DFT results

compound & symmetry & system & measured & theory & remark & result \\
\hline
MgLaNO & Pca2₁, orthorhombic & - & - & hybrid DFT (HSE06) & - & lattice constant a 5.769 Å; cell length b 8.090 Å; lattice constant c 5.371 Å; mass density 5.120 g cm⁻³; average nearest-neighbor distance 2.115 Å; smallest interatomic separation 1.961 Å \\
HfSSe & C2/m & sheet, 1 layer & - & DFT (LDA) & - & ionization potential 6.00 eV \\
AgSn4Sb5 & I4/mmm & neutral Ag-on-Sn antisite (site 1 of 2), 50-atom cell & - & DFT (PBEsol) & - & density of states within about 0.4 eV of the Fermi energy 0.510 states/eV per atom \\
BeO & P4₂/mnm, tetragonal & Ge substitutional on Be (Ge_Be), 1/16 substitution & undoped BeO (wurtzite, P63mc): band gap = 10.6 eV & DSH & - & theoretical widest band gap in the vicinity of the Fermi level 6.116 eV; theoretical energy gap between occupied and unoccupied states 6.116 eV \\
SrV₂P₄O₁₄ & P1̄, triclinic & Cl substitutional on O (Cl_O) (site 5 of 7), 1/28 substitution & - & hybrid DFT (HSE06) & - & theoretical energy gap between occupied and unoccupied states 1.400 eV; net spin magnetisation per cell 9 μB; largest single-site spin moment (m_max) 2.357 μB \\
BaPd₂GaSb & P4/nmm, tetragonal & (100) surface, 4.6 Å slab & - & v2-sregTM & - & work function Φ 3.19 eV \\
CaPdCd & Pnma, orthorhombic & (010) surface, 8.6 Å slab & - & DFT (r2SCAN) & - & average nearest-neighbor distance 2.805 Å; separation of the film's two opposite outermost atomic planes 6.569 Å; smallest interatomic separation 2.724 Å \\
Sr₇Ca₃ & P1̄, triclinic & Ba substitutional on Sr (Ba_Sr) (site 2 of 4), 1/21 substitution & - & SevenNet-l3i5 (machine-learned potential) & - & energy of substitution -0.02 eV \\
HfTaMn₂ & P4/mmm, tetragonal & (110) surface, 4.3 Å slab & - & hybrid DFT (HSE06) & doubtful & work function Φ 4.36 eV \\
Pt₂CuAl & P4/mmm, tetragonal & Li substitutional on Pt (Li_Pt), 1/16 substitution & - & PET-OMAD-S (machine-learned potential) & - & energy of substitution 0.65 eV \\
BaAlGaO₄ & P6₃, hexagonal & - & - & DFT (PBEsol) & - & theoretical VBM–CBM gap 3.56 eV \\
NiSiSe & Pca2₁, orthorhombic & (010) surface, 11.4 Å slab & - & PET-OMat-S (machine-learned potential) & - & E_surf 0.55 J/m² \\
BaFeTeO6 & P312 & - & - & AM05 & - & largest single-site spin moment (m_max) 1.742 μB \\
HfSiO4 & I41md & - & HfSiO4 (hafnon (zircon structure), I41/amd): formation enthalpy = -2050.6 kJ/mol (298 K, drop solution calorimetry) & r2SCAN+rVV10 & doubtful: it includes the strain energy of another functional's geometry & ΔHf -3.30 eV atom⁻¹ \\
HfZr₅In₆ & Immm, orthorhombic & (001) surface, 6.6 Å slab & - & DFT (r2SCAN) & - & average nearest-neighbor distance 3.104 Å; separation of the film's two opposite outermost atomic planes 4.605 Å; smallest interatomic separation 3.088 Å \\
Ga4SiGeTe2 & I-4 & - & - & PET-OMat-S+D3(BJ) (machine-learned potential) & - & atomic volume 26.2 A^3/atom \\